TPSS run on PbCdSTe(112̄0) slab in R3m, No. 160, 8.4-Å-thick slab finished: calculated minimum vertical band gap = 1.771 eV
DFT (PBE) run on GaAlScInO₆ in R3, No. 146 finished: average electron effective mass = 0.33 m₀
DFT (PBE) run on Li₃Si₂ in P4/mbm, No. 127 (remark: doubtful: it includes the strain energy of another functional's geometry) finished: formation energy from the elements = -0.16 eV per atom
DFT-LDA run on TiGeO4 in I41md finished: calculated electronic band gap = 1.29 eV
r2SCAN meta-GGA run on rubidium metaarsenite in Pbcm, No. 57 finished: volume per atom = 19.9 Å³/atom [observed: volume 19.13 Å³/atom (diffraction)]
SCAN run on molybdenum(111) slab in Im3̄m, No. 229, 7.2-Å-thick slab finished: electronic DOS in a window of about ±0.2 eV centered on the Fermi energy = 0.904 states/eV per atom
DFT (PBEsol) run on alpha-quartz silicon(IV) oxide(0001) slab, 5.5-Å-thick slab finished: surface energy = 2.37 J/m² [observed: SiO2 (quartz, P3121): mean surface energy 0.78 J/m² (powder)]
DFT (PBEsol) run on LiSbS₂ in C2/c, No. 15 finished: cell parameter a = 7.590 angstrom, b = 7.597 angstrom, unit-cell edge length c = 6.648 angstrom [observed: a = 8.021, b = 7.924, c = 6.699 Å (293 K, powder X-ray diffraction, on the paper's own axes)]
DFT (PBE) run on CuPt-ordered Ga₀.₅Al₀.₅As, germanium substituting for arsenic (next to 3 Al and 1 Ga), substituted fraction x = 1/14 finished: calculated largest E_g near the Fermi energy = 0.542 eV, calculated gap between the highest occupied and lowest unoccupied levels = 0.000 eV
r2SCAN meta-GGA run on cubic Laves phase Fe₂Hf finished: electronic DOS in a window of about ±0.4 eV centered on the Fermi energy = 0.471 states/eV per atom, spin polarisation in the vicinity of the Fermi level = -2.36 %, maximum atom-resolved spin moment = 2.363 μ_B
vdW-DF run on WTaN₂(100) slab in Imm2, No. 44, 7.3-Å-thick slab (remark: doubtful: it includes the strain energy of another functional's geometry) finished: surface energy = 2.32 J/m²
DFT-LDA run on Al₅Co in P2/m, No. 10, neutral aluminum-site vacancy (next to 10 Al and 2 Co), cell size N_atoms = 36 finished: electronic DOS in a window of about ±0.4 eV centered on the Fermi energy = 0.440 states/eV per atom
DFT (PBEsol) run on HfSnO₃ in R3̄, No. 148, freestanding sheet, 2-layer finished: valence band maximum below the vacuum level = 4.90 eV
DFT (PBEsol) run on ordered Ta₀.₅Nb₀.₅N in Imm2, No. 44 finished: bulk modulus B = 352 GPa
PET-OMat-S+D3(BJ) (machine-learned potential) run on ordered Ga₀.₂Al₀.₈As(100) slab in Imm2, No. 44, 4.0-Å-thick slab finished: surface energy = 0.79 J/m²
PBE+D3 run on ZnCuS₂(010) slab in Pmc2₁, No. 26, 13.0-Å-thick slab finished: electronic DOS in a window of about ±0.2 eV centered on the Fermi energy = 0.713 states/eV per atom
DFT (PBE) run on ScTaGe4 in F222, (110) surface, 4.5 Å film finished: surface energy = 1.01 J/m²
r2SCAN meta-GGA run on Ga3AsN2 in Cmc21, neutral Ga vacancy (3-fold site), 36-atom cell finished: calculated largest E_g near the Fermi energy = 0.645 eV, calculated gap between the highest occupied and lowest unoccupied levels = 0.311 eV
DFT (PBEsol) run on L10 CoPt in P4/mmm, neutral Pt vacancy, 32-atom cell finished: mean outward NN displacement Δr around the defect = -0.057 angstrom, maximum atomic displacement in the host lattice = 0.060 angstrom
DFT (PBE) run on Cs4Au6S5 in P31m, neutral S vacancy (3-fold site), 30-atom cell finished: calculated largest E_g near the Fermi energy = 2.197 eV, calculated gap between the highest occupied and lowest unoccupied levels = 2.197 eV
DFT (PBE) run on MoReCr₂O₁₂ in Pm, No. 6 (remark: doubtful: it includes the strain energy of another functional's geometry) finished: formation energy from the elements = -1.57 eV per atom
DFT-LDA run on NbAlN₂(112̄0) slab in R3̄m, No. 166, 8.6-Å-thick slab finished: E_vac − E_F = 3.85 eV
PBE+D3(BJ) run on ordered Mg₀.₂₅Zn₀.₇₅O(010) slab in Amm2, No. 38, 11.7-Å-thick slab (remark: doubtful: the cell's symmetry or starting geometry may have kept it from a lower structure) finished: valence band maximum below the vacuum level = 5.56 eV
DFT (PBE) run on Mo₂WTa₂(100) slab in C2/m, No. 12, 13.1-Å-thick slab finished: electronic DOS in a window of about ±0.2 eV centered on the Fermi energy = 0.753 states/eV per atom
PBE+D3(BJ) run on ScSbSe₂Te in R3m, No. 160 finished: cell parameter a = 3.979 angstrom, unit-cell edge length c = 28.59 angstrom, calculated density = 5.745 g/cc, ⟨d_NN⟩ = 2.793 angstrom, average interlayer spacing = 9.531 angstrom
DFT (PBE) run on KCuZrS3 in Cmcm finished: cell parameter a = 3.764 angstrom, b = 14.32 angstrom, unit-cell edge length c = 9.821 angstrom [observed: a = 3.73, b = 13.915, c = 9.754 Å (single crystal, 113 K, single-crystal X-ray diffraction, on the paper's own axes)]
GLLB-SC run on PtHfSi(110) slab in F4̄3m, No. 216, 10.8-Å-thick slab finished: calculated electronic band gap = 0.29 eV
PBE+D3(BJ) run on Bi₂Sb₄Se₂Te₇ in C2/m, No. 12, freestanding sheet, 2-layer finished: ⟨d_NN⟩ = 3.004 angstrom, thickness between the outermost atoms = 17.43 angstrom, average interlayer spacing = 9.969 angstrom
DFT (PBEsol) run on calcium magnesium silicide in Pnma, No. 62, tantalum substituting for calcium, substituted fraction x = 1/8 (remark: doubtful: the moment doesn't fit the electron count, so bands are partly filled on this k-mesh) finished: calculated gap between the highest occupied and lowest unoccupied levels = 0.000 eV
PBE+D3(BJ) run on ordered W₀.₅Mo₀.₅Te₂ in Pmn2₁, No. 31, freestanding sheet, 2-layer finished: electronic DOS in a window of about ±0.2 eV centered on the Fermi energy = 0.228 states/eV per atom
DFT (PBEsol) run on AlTiO₃ in R3c, No. 161 finished: volume per atom = 9.4 Å³/atom
DFT (PBEsol) run on L10 FeNi in P4/mmm, (110) surface, 3.5 Å film finished: surface energy = 2.70 J/m²